hybrid DFT (HSE06) run on zinc-blende CdSe (#216), uniaxial strain ∥ [110]: +3% finished: frequency of the lowest Γ-point optical mode (negative values denote imaginary frequencies) = 156.8 1/cm
SevenNet-l3i5 (machine-learned potential) run on Ti6O (P-31m), -1% biaxial strain in the (11-20) plane finished: frequency of the lowest Γ-point optical mode (negative values denote imaginary frequencies) = 129.8 1/cm
DFT-PBEsol run on ordered Hf0.5Zr0.5O2 (#65), biaxial ε_∥ = +1%, (100) plane finished: volume per atom = 13 Å3/atom
DFT (r2SCAN) run on BiO2Y2 (#139) finished: E_form = -3.0 eV atom⁻¹
SevenNet-0 (machine-learned potential) run on KLiO4S (#216) finished: G_H = 8.39 GPa, isotropic Young's modulus in the Voigt–Reuss–Hill (VRH) scheme = 23.49 GPa, C11 = 42.38 GPa, C12 = 37.64 GPa, C44 = 18.12 GPa, Poisson's ratio (Voigt–Reuss–Hill average) = 0.400
hybrid DFT (HSE06) run on Cu3Ti (Fm-3m) finished: frequency of the lowest Γ-point optical mode (negative values denote imaginary frequencies) = 147.6 1/cm
DFT (r2SCAN) run on BaO6SrTeZn (#8) finished: volume per atom = 13 Å3/atom
DFT-PBEsol run on BaCdO8W2 (#119) finished: E_form = -2.2 eV atom⁻¹
OFR2 run on Cd3Hg3SeTe5 (#25) finished: calculated energy gap = 0.0 eV
rMS-RPBEl run on NbSnTi2 (#225) finished: calculated energy gap = 0.0 eV
DFT (r2SCAN) run on CuI2Rb3 (#71), biaxial ε_∥ = +1.5%, (001) plane finished: volume per atom = 50 Å3/atom
WC run on AgZr3 (#187) finished: D(E) averaged from about 0.2 eV below to about 0.2 eV above E_F = 1.050 states/eV per atom, average v_F = 3.320 10⁵ m/s
DFT (r2SCAN) run on ClO3Rb (#160) finished: frequency of the lowest Γ-point optical mode (negative values denote imaginary frequencies) = 82.70 1/cm
r²SCAN+D3(BJ) run on Cl6HgNb2 (#12) (remark: without LO-TO splitting) finished: top zone-centre optical mode = 377 1/cm
DFT-PBEsol run on Mo5Nb3 (#115) (remark: without LO-TO splitting) finished: top zone-centre optical mode = 264 1/cm
DFT-PBEsol run on MgSiSr (#131) finished: E_form = -0.1 eV atom⁻¹
DFT-PBEsol run on Al4S2Se3 (#12) finished: frequency of the lowest Γ-point optical mode (negative values denote imaginary frequencies) = 94.56 1/cm
MS-PBEl run on MoPdZr2 (#123) finished: calculated energy gap = 0.0 eV
LAK run on Ag3AuS2 (#166) finished: volume per atom = 27 Å3/atom [lab value: Ag3AuS2 (P4132): volume 19.13 Å³/atom (diffraction)]
PET-OMat-S (machine-learned potential) run on Al9CuTi2 (#164) finished: C44 = 41.72 GPa, Poisson's ratio (Voigt–Reuss–Hill average) = 0.285, speed of sound (longitudinal, polycrystalline) = 6.769 km/s, polycrystalline transverse sound velocity = 3.710 km/s, elastic Debye temperature θ_D = 492.3 K
TM run on CuO3Si (#51) (remark: not the ground state) finished: net magnetization = 0.2 μB/atom
TASK run on Ag2I6KLa (#146) finished: m_e* = 2.01 m_0
optPBE-vdW run on CdZnAl2In2O8 (Cm) finished: volume per atom = 12 Å3/atom
hybrid DFT (HSE06) run on ordered Al0.5Ga1.5S3 (#1) finished: E_form = -0.9 eV atom⁻¹